Simulation summary

With DFT (PBEsol), we obtain for La3Y3FePb2 in P-62m a maximum local moment m_max of 1.95 μB, a magnetization of 0.00 T, a magnitude of the spin polarization at the Fermi level of 0.0 % and an energy by which FM order is favored over the best competing order of -47 meV per magnetic atom. Calculations on ferberite (iron tungstate) with r2SCAN meta-GGA yield a mean atomic volume of 11.0 Å³ per atom. In the lab, FeWO4 (P2/c) shows a volume of 11.13 Å³/atom (diffraction). With HSEsol, we obtain for Li2BaSiSe4 in Ama2 a calculated min. direct gap of 3.54 eV, a density ρ of 4.09 g/cm^3 and a decomposition energy (negative if stable) of 23 meV per atom. In experiments on Li2BaSiSe4 (tetragonal, I-42m), the band gap is 2.47 eV and the density is 4.16 g/cm³ (calculated from X-ray cell). With DFT (PBE), we obtain for Rb3OI in P63/mmc a mean atomic volume of 39.2 Å³ per atom.